DFT results

LaSH (space group P-6m2) / HSE06 / calculated minimum direct band gap: 3.447 eV
Rb5CuSbAs (space group R3m) / ωB97X / calculated minimum direct band gap: 5.110 eV
Ca2Ta2O7 (space group Fd-3m), -3% uniaxial strain along [111] / HSE06 / calculated minimum direct band gap: 3.720 eV / E_strain: 10.75 meV per atom / stress along the uniaxial loading direction (positive for tension): -8.984 GPa
orthorhombic ordered Ge₀.₅Si₀.₅O₂ (space group Cmmm, orthorhombic), under 4 GPa pressure / HSE06 / calculated minimum direct band gap: 5.467 eV
CsInW2O8 (space group P-3m1), -3% biaxial strain in the (10-10) plane / HSE06 / calculated minimum direct band gap: 6.239 eV
rhombohedral Mg₂Hg₂ZnS₅ (space group R3m, rhombohedral) / HSE06 / calculated minimum direct band gap: 1.803 eV
rock-salt InN (space group Fm-3m), +2.25% shear strain between [110] and [001] / HSE12+SOC / calculated minimum direct band gap: 2.289 eV / E_strain: 2.804 meV per atom / τ: 3.228 GPa [experimental value: unstrained InN (P63mc): band gap = 0.7 eV (approximate)]
wurtzite-derived Mg2SbN3 (space group Cmc21) / evGW@r²SCAN / calculated minimum direct band gap: 3.174 eV
LT-ZrMo₂O₈, uniaxial [010] strain of -1% / HSE06 / calculated minimum direct band gap: 4.762 eV
rhombohedral Sn₂Ge₂SSe₃ (space group R3m, rhombohedral), uniaxial [112̄0] strain of -1.5% / PBEsol (remark: doubtful: the gap is so narrow that the bands may be crossed or inverted) / calculated minimum direct band gap: 0.305 eV
tetragonal KNaZn₂P₂ (space group P4mm, tetragonal), keeping the RbNaZn₂P₂ lattice / B3PW91 / calculated minimum direct band gap: 1.568 eV
monoclinic HfSe₂ (space group P2₁/c, monoclinic) / vdW-DF3-opt2 / calculated minimum direct band gap: 0.943 eV [experimental value: HfSe2 (1T, P-3m1): smallest direct gap = 2.02 eV (reflectivity)]
Ag2CS3 (space group P21/m) / HISS / calculated minimum direct band gap: 1.547 eV
monoclinic Ge₂BiInTe₅ (space group Cm, monoclinic) / HSE06 / calculated minimum direct band gap: 0.880 eV / hole effective mass (harmonic mean over directions): 0.198 m_0
Mg2ZnCdSe4 (space group I-4) / PBEsol / calculated minimum direct band gap: 1.654 eV
Ti3Si4C7 (space group R3m), -2% biaxial strain in the (10-10) plane / HSE06 / calculated minimum direct band gap: 1.809 eV / E_strain: 13.09 meV per atom / average of the two in-plane principal stresses (tension taken as positive): -9.390 GPa
tetragonal BaCu₂S₂ (space group I4₁/amd, tetragonal) / LC-ωPBE / calculated minimum direct band gap: 7.365 eV [experimental value: BaCu2S2 (α, Pnma): band gap = 2.3 eV]
zinc-blende AlAs (space group F-43m), +1.2% shear strain between [001] and [110] / DSH / calculated minimum direct band gap: 2.944 eV [experimental value: unstrained AlAs (F-43m): smallest direct gap = 3.02 eV]
BeZnHg4Se4Te2 (space group Cm), at 4 GPa / HSE06 / calculated minimum direct band gap: 0.661 eV
AlSiTe3 (space group P-31m), on the lattice of InSiTe3 / TASK / calculated minimum direct band gap: 2.289 eV
cubic LiMgHgBi (space group F4̄3m, cubic) / PBEsol (remark: doubtful: the gap is so narrow that the bands may be crossed or inverted) / calculated minimum direct band gap: 0.032 eV
TiO2(B) (space group C2/m) / HSE06 / calculated minimum direct band gap: 4.583 eV [experimental value: TiO2 (anatase, I41/amd): smallest direct gap = 3.5 eV]
Cd2MgHg2ZnS6 (space group Cm), -2% biaxial strain in the (001) plane / DD-RSH-CAM / calculated minimum direct band gap: 2.297 eV
trigonal Cd₆Zn₂SSe₇ (space group P3m1, trigonal) / HSE06 / calculated minimum direct band gap: 1.603 eV / hole effective mass (harmonic mean over directions): 0.381 m_0
Ga5As4Sb (space group I-4m2) / HSEsol / calculated minimum direct band gap: 0.910 eV
GeBi4Te7 (space group P-3m1), +4.5% shear strain between [1-100] and [0001] / GLLB-SC / calculated minimum direct band gap: 0.988 eV [experimental value: unstrained GeBi4Te7 (P-3m1): band gap = 0.21 eV (powder, temperature dependence of resistivity in the intrinsic region)]
triclinic Si₃GeTe₄I₄ (space group P1, triclinic) / LDA / calculated minimum direct band gap: 0.627 eV
rhombohedral ordered In₀.₂Ga₀.₈Sb (space group R3m, rhombohedral), (0001) biaxial strain, ε = -1.2% / PBE0 / calculated minimum direct band gap: 1.063 eV / E_strain: 3.320 meV per atom / average of the two in-plane principal stresses (tension taken as positive): -1.504 GPa
rhombohedral CsBiS₂ (space group R3̄m, rhombohedral) / WC / calculated minimum direct band gap: 1.588 eV [experimental value: CsBiS2 (β, CsSbS2 type, P21/c): band gap = 1.43 eV]
tetragonal Ca₄HgO₅ (space group I4/m, tetragonal), keeping the Cd₄HgO₅ lattice / BLYP / calculated minimum direct band gap: 2.042 eV
rhombohedral TlSnF₃ (space group R3̄, rhombohedral) / LDA / calculated minimum direct band gap: 3.160 eV
tetragonal LiYS₂ (space group P4/mmm, tetragonal) / HSE06 / calculated minimum direct band gap: 1.375 eV